DFT results

* cubic titanium carbide: RPBE+SOC D(E) averaged from about 0.2 eV below to about 0.2 eV above E_F 0.149 states/eV per atom
* CoIrAl2 in Pmma: DFT (PBEsol) D(E) averaged from about 0.2 eV below to about 0.2 eV above E_F 0.426 states/eV per atom
* MnCo in P-6m2: DFT (PBE) D(E) averaged from about 0.2 eV below to about 0.2 eV above E_F 1.274 states/eV per atom, average Fermi velocity 3.221 10⁵ m/s
* ordered Zr0.5Ti0.5N in P-3m1: LDA (VWN) D(E) averaged from about 0.2 eV below to about 0.2 eV above E_F 0.442 states/eV per atom
* layered LiNiO2 in R-3m: SCAN D(E) averaged from about 0.2 eV below to about 0.2 eV above E_F 0.510 states/eV per atom, average Fermi velocity 1.859 10⁵ m/s, degree of spin polarisation around E_F 100 %, maximum local spin moment 1.035 μB
* PdNiGe in P4/nmm: DFT (PBEsol) (remark: doubtful) D(E) averaged from about 0.2 eV below to about 0.2 eV above E_F 0.169 states/eV per atom
* NiAl7 in Cmmm, -1% uniaxial strain along [100]: DFT (PBE) D(E) averaged from about 0.2 eV below to about 0.2 eV above E_F 0.386 states/eV per atom, E_strained − E_unstrained 0.731 meV atom⁻¹, longitudinal stress in uniaxial tension (+) or compression (−) -1.269 GPa
* beta1-trinickel silicide: DFT (PBE) (remark: doubtful) D(E) averaged from about 0.2 eV below to about 0.2 eV above E_F 0.461 states/eV per atom
* SrCuGaP2 in I-4m2: rev-vdW-DF2 (remark: doubtful) D(E) averaged from about 0.2 eV below to about 0.2 eV above E_F 0.051 states/eV per atom
* ordered Hf0.25Ti0.75Si in Pmmm: SCAN D(E) averaged from about 0.2 eV below to about 0.2 eV above E_F 0.497 states/eV per atom
* VNbO4 in Cmmm: DFT (PBE) D(E) averaged from about 0.2 eV below to about 0.2 eV above E_F 0.550 states/eV per atom, degree of spin polarisation around E_F 82.42 %, maximum local spin moment 1.490 μB
* rock-salt VC in Fm-3m, +1.6% biaxial strain in the (001) plane: RPBE D(E) averaged from about 0.2 eV below to about 0.2 eV above E_F 0.610 states/eV per atom, average Fermi velocity 4.385 10⁵ m/s, E_strained − E_unstrained 9.268 meV atom⁻¹, mean in-plane stress (negative in compression) 9.853 GPa
* ordered Ta0.2Nb0.8C in P-6m2: DFT (r2SCAN) D(E) averaged from about 0.2 eV below to about 0.2 eV above E_F 0.780 states/eV per atom
* cubic perovskite SRO: DFT (PBEsol) D(E) averaged from about 0.2 eV below to about 0.2 eV above E_F 0.612 states/eV per atom, degree of spin polarisation around E_F 10.61 %, maximum local spin moment 0.924 μB; vs experimental value: SrRuO3 (Pnma): ordered moment = 1.4 μB (for Ru, neutron powder diffraction)
* GeSi6C in Cm: DFT (PBEsol) D(E) averaged from about 0.2 eV below to about 0.2 eV above E_F 0.074 states/eV per atom
* RuSi2 in Fm-3m: PBE+SOC D(E) averaged from about 0.2 eV below to about 0.2 eV above E_F 0.732 states/eV per atom, average Fermi velocity 5.626 10⁵ m/s
* NaCl-type niobium carbide, on the lattice of NbN: DFT (PBE) D(E) averaged from about 0.2 eV below to about 0.2 eV above E_F 0.353 states/eV per atom, average Fermi velocity 8.318 10⁵ m/s
* Cu in Fm-3m: TPSS D(E) averaged from about 0.2 eV below to about 0.2 eV above E_F 0.293 states/eV per atom, average Fermi velocity 11.10 10⁵ m/s
* corundum-type titanium(III) oxide in R-3c: DFT (PBE) (remark: doubtful) D(E) averaged from about 0.2 eV below to about 0.2 eV above E_F 0.431 states/eV per atom
* ScInSn in F-43m: DFT (PBE) D(E) averaged from about 0.2 eV below to about 0.2 eV above E_F 1.049 states/eV per atom, average Fermi velocity 3.965 10⁵ m/s
* Ca2Sn in P63/mmc, on the lattice of Ca2Ge: DFT (PBEsol) D(E) averaged from about 0.2 eV below to about 0.2 eV above E_F 0.089 states/eV per atom
* FeS (iron(II) sulfide) in P4/nmm, at 2 GPa: DFT (PBE) (remark: doubtful) D(E) averaged from about 0.2 eV below to about 0.2 eV above E_F 0.542 states/eV per atom, average Fermi velocity 3.078 10⁵ m/s
* Ta4C in Pm-3m: DFT (PBE) D(E) averaged from about 0.2 eV below to about 0.2 eV above E_F 0.830 states/eV per atom, isotropic shear modulus μ (Hill approximation) 30.87 GPa, VRH-averaged elastic modulus E 88.70 GPa, c11 280.3 GPa, c12 209.0 GPa, c44 28.05 GPa
* TiNb3Al2C2 in P3m1, -1.2% biaxial strain in the (0001) plane: DFT (PBEsol) D(E) averaged from about 0.2 eV below to about 0.2 eV above E_F 0.352 states/eV per atom, mean in-plane stress (negative in compression) -4.369 GPa
* fcc cobalt: SCAN D(E) averaged from about 0.2 eV below to about 0.2 eV above E_F 0.593 states/eV per atom, average Fermi velocity 5.474 10⁵ m/s, degree of spin polarisation around E_F -56.94 %, maximum local spin moment 1.850 μB; vs experimental value: Co (cubic close-packed (fcc), nanocrystalline, Fm-3m): ordered moment = 1.8 μB (film, 21.6 nm, for Co, 300 K, SQUID magnetometry)
* NiSi2 in Fm-3m: WC D(E) averaged from about 0.2 eV below to about 0.2 eV above E_F 0.304 states/eV per atom, average Fermi velocity 6.815 10⁵ m/s
* Si3CGe2 in P3m1, +2.25% biaxial strain in the (0001) plane: SCAN (remark: doubtful) D(E) averaged from about 0.2 eV below to about 0.2 eV above E_F 0.066 states/eV per atom
* Sn4C3Ge in R3m, +2.4% biaxial strain in the (0001) plane, other dimensions held: rev-vdW-DF2 D(E) averaged from about 0.2 eV below to about 0.2 eV above E_F 0.186 states/eV per atom
* Ta2NbCN2 in Pm, +2.25% uniaxial strain along [010]: DFT (r2SCAN) D(E) averaged from about 0.2 eV below to about 0.2 eV above E_F 0.215 states/eV per atom, E_strained − E_unstrained 11.07 meV atom⁻¹, longitudinal stress in uniaxial tension (+) or compression (−) 13.18 GPa
* FePt2Au in P4/mmm: DFT (PBEsol) (remark: not the ground state) D(E) averaged from about 0.2 eV below to about 0.2 eV above E_F 0.973 states/eV per atom, average Fermi velocity 3.019 10⁵ m/s, degree of spin polarisation around E_F -65.00 %, isotropic shear modulus μ (Hill approximation) 77.39 GPa, VRH-averaged elastic modulus E 208.6 GPa, c11 292.2 GPa
* ReSSe, nanosheet: DFT (r2SCAN) D(E) averaged from about 0.2 eV below to about 0.2 eV above E_F 0.265 states/eV per atom
* ScHfIr4 in F-43m, on the lattice of ScHfCo4: DFT (PBE) D(E) averaged from about 0.2 eV below to about 0.2 eV above E_F 0.512 states/eV per atom